First-principles data

MACE-MPA-0 (machine-learned potential) run on InBPAs in R3m (remark: without LO-TO splitting) finished: highest optical phonon frequency at Γ = 532 1/cm
DFT-PBE run on TiVSi4 in F222, -2.4% biaxial strain in the (100) plane finished: mean atomic volume = 12.9 A^3/atom
DFT-HSE06 run on Li2MgMn3O8 in R-3m finished: maximum local spin moment = 2.692 μ_B; vs lab value: Li2MgMn3O8 (cation-ordered cubic spinel, P4332): ordered moment = 3 μB (powder, for Mn, 1.8 K, SQUID magnetisation isotherm up to 7 T)
DFT-PBE run on MgCuO2 in P-6m2 finished: mass density = 4.441 g cm⁻³, average nearest-neighbor distance = 2.032 Å, a = 3.520 Å, unit-cell edge length c = 4.177 Å, average nearest-neighbor distance at the 5-coordinate Cu site = 2.055 Å
DFT-PBEsol run on Zn6S3SeTe2 in Pmm2 finished: a = 4.004 Å, lattice parameter b = 4.005 Å, unit-cell edge length c = 16.81 Å, mass density = 5.066 g cm⁻³, average nearest-neighbor distance = 2.411 Å
DFT-r2SCAN run on Ru in Fm-3m finished: c44 = 267.9 GPa, ν_VRH = 0.247, longitudinal sound velocity vl (polycrystalline) = 6.977 km s⁻¹, shear sound speed (polycrystalline) = 4.042 km s⁻¹, Debye temperature derived from elastic moduli = 560.2 K; vs lab value: Ru (A3, P63/mmc): Debye temperature = 580 K; Ru (P63/mmc): transverse speed of sound = 3668 m/s (polycrystal, 293 K); Ru (hcp, P63/mmc): Poisson's ratio = 0.25 (298 K, annealed), longitudinal speed of sound = 6530 m/s (293 K)
DFT-PBEsol run on Mg3ReH7 in P63/mmc finished: mean atomic volume = 9.6 A^3/atom
DFT-PBE run on AlB3N2P2, 2D sheet finished: IP = 5.26 eV
DFT (LDA) run on ScSb3Se4Te2 in R3m finished: calculated band gap = 0.18 eV
DFT-PBE run on Fe2Pt3Pd3 in P-4m2, on the lattice of Fe2Pt3Ni3 finished: calculated band gap = 0.00 eV
DFT-HSE06 run on WMoTe4 in P-6m2, +1.5% (0001) biaxial strain finished: calculated Eg^dir = 1.260 eV
PBE+U run on Rb6CoGe2O8 in P-1 finished: maximum local spin moment = 2.660 μ_B
PBE+U run on Cs2RbCrF6 in Fm-3m finished: mean atomic volume = 20.5 A^3/atom
TASK run on 4H-SiC in P63mc, +3% biaxial (0001) strain at constant perpendicular cell length finished: me* = 0.33 m₀; vs lab value: unstrained SiC (4H, P63mc): electron mass = 0.36 m_e (300 K)
DFT-PBE run on antiferrodistortive SrTiO3, -3% (001) biaxial strain (remark: doubtful) finished: me* = 0.71 m₀; vs lab value: unstrained SrTiO3 (I4/mcm): electron mass = 1.5 m_e (single crystal, quantum oscillations)
DFT-PBE run on YGa3N4 in Pm-3m, using the ScGa3N4 cell parameters (remark: doubtful) finished: incompressibility = 258 GPa
DFT (LDA) run on AsRuO3 in R3m, +1.6% biaxial strain in the (0001) plane finished: calculated band gap = 0.00 eV
SevenNet-0 (machine-learned potential) run on Zr4GaAlC2 in P-6m2 finished: modulus of rigidity (Hill average) = 43.51 GPa, Young's modulus E in the Hill approximation = 116.4 GPa, c11 = 168.9 GPa, c12 = 79.89 GPa, c13 = 99.74 GPa, c33 = 185.0 GPa
PBE+D3(BJ) run on NbW3S2Se6 in Cm, -0.8% (001) biaxial strain finished: a = 25.48 Å, lattice parameter b = 3.258 Å, unit-cell edge length c = 5.697 Å, mass density = 8.501 g cm⁻³, average nearest-neighbor distance = 2.478 Å, shortest S nearest-neighbour distance = 2.413 Å
PET-OMat-S (machine-learned potential) run on PdSn in Pnma, -2% (100) biaxial strain finished: mean atomic volume = 19.7 A^3/atom; vs lab value: unstrained PdSn (Pnma): volume = 18.74 Å³/atom (diffraction)
DFT-r2SCAN run on NbWSSe3 in P3m1 (remark: doubtful: it includes the strain energy of another functional's geometry) finished: E_f = -0.86 eV atom⁻¹
DFT-PBEsol run on Ir3Pb in Pm-3m (remark: doubtful) finished: average vF = 2.402 10⁵ m/s
DFT (LDA) run on GeGa2Te4 in R3m, +0.8% (0001) biaxial strain finished: calculated band gap = 0.00 eV
DFT-PBEsol run on AgCuAs2S2 in Pmc21 finished: longest Cu bond length in the first coordination shell = 2.411 Å